Simulation summary

tetragonal InN (indium mononitride) (P4₂/mnm, no. 136), -0.5% biaxial strain in the (001) plane | HSE06 | volume: 16.1 Å³ per atom [measured: unstrained InN (P63mc): volume = 15.39 Å³/atom (diffraction)]
FeCo2Pt4Ni (P2/m), -0.5% biaxial strain in the (100) plane | PET-OMat-S (machine-learned potential) | volume: 13.2 Å³ per atom
cubic Fe1 Si2 Ti1 (Fm-3m, no. 225) | r2SCAN | volume: 12.8 Å³ per atom [measured: Fe1 Si2 Ti1 (Pbam): volume = 13.05 Å³/atom (diffraction)]
tetragonal Al5 Pt1 Ti4 (P4/m, no. 83) | r2SCAN | volume: 15.8 Å³ per atom
delta-AuSn (P63/mmc) | HSE06 | volume: 23.0 Å³ per atom [measured: volume = 22.35 Å³/atom (diffraction)]
rorisite (CaFCl) (P4/nmm), +2.4% biaxial strain in the (001) plane | PET-OMAD-S (machine-learned potential) | volume: 17.0 Å³ per atom [measured: unstrained CaFCl (P4/nmm): volume = 17.23 Å³/atom (diffraction)]
orthorhombic Ge5 S3 Te2 (Immm, no. 71) | r2SCAN+rVV10 | volume: 22.2 Å³ per atom
rhombohedral As₂Te₃ (diarsenic tritelluride) (R-3c, no. 167) | r2SCAN | volume: 30.5 Å³ per atom [measured: As2Te3 (C2/m): volume = 28.25 Å³/atom (diffraction)]
Ti2CuAl2 (R3m) | PBEsol | volume: 15.5 Å³ per atom
Pb2CdH6 (I4/mmm) | WC | volume: 12.2 Å³ per atom
tetragonal Cd2 Mg1 O5 Zn2 (I-4m2, no. 119), -1.6% biaxial strain in the (001) plane | SCAN+rVV10 | volume: 13.2 Å³ per atom
orthorhombic Au1 Co4 Cu5 Hf6 (Amm2, no. 38) | HSE06 | volume: 15.7 Å³ per atom
wurtzite magnesium telluride | PET-MAD-S 1.6 (machine-learned potential) | volume: 33.8 Å³ per atom [measured: volume = 32.42 Å³/atom (diffraction)]
hexagonal Al1 Co1 Pt1 (P6₃/mmc, no. 194) | MACE-MPA-0 (machine-learned potential) | volume: 13.4 Å³ per atom
WZ indium monoarsenide | r2SCAN | volume: 28.5 Å³ per atom [measured: InAs (F-43m): volume = 27.79 Å³/atom (diffraction)]
orthorhombic Ni2 Si3 V1 (Ibam, no. 72) | r2SCAN | volume: 13.3 Å³ per atom